Calculated properties

We ran r2SCAN+D3(BJ) on C₃₄H₂₀F₄O₂ (P1̄, #2) (at a pressure of 6 GPa) and found that its volume per atom is 8 A^3/atom. When C34H20F4O2 (P-1) at ambient pressure is measured, the volume is 10.09 Å³/atom (93 K, diffraction).
When GaIn₄Ti₅ (P4/mmm, #123) is calculated with PET-OMat-S (machine-learned potential), the volume per atom is 19 A^3/atom.
When Co3Al3Si (R-3m) is calculated with DFT (PBEsol), the volume per atom is 12 A^3/atom.
We ran r2SCAN+rVV10 on WOBr₃ (C2/m, #12) and found that its volume per atom is 25 A^3/atom.
When RhRuMnGe (F4̄3m, #216) ((001)-plane biaxial strain: -2%) is calculated with DFT (PBEsol), the volume per atom is 13 A^3/atom.
When FeCo5Ga4 (P4/mmm) is calculated with DFT (PBEsol), the volume per atom is 11 A^3/atom.
When Rh₃Hf₂Y₂ (R3̄m, #166) is calculated with r2SCAN meta-GGA, the volume per atom is 21 A^3/atom.
When Zn₃Cd₂Mg₃O₈ (Cm, #8) is calculated with DFT (PBEsol), the volume per atom is 13 A^3/atom.
We ran PET-MAD-S 1.6 (machine-learned potential) on Pd3Zn2In (P4/mmm) (-3.6% uniaxial strain along [100]) and found that its volume per atom is 15 A^3/atom.
We ran PET-OMat-S+D3(BJ) (machine-learned potential) on InTlPd₄Hf₄Sb₂ (I4̄, #82) and found that its volume per atom is 21 A^3/atom.
When SnCd2STe2 (P-3m1) is calculated with PET-OMat-S (machine-learned potential), the volume per atom is 27 A^3/atom.
When Ga3Al5N7P (P3m1) is calculated with SevenNet-0 (machine-learned potential), the volume per atom is 12 A^3/atom.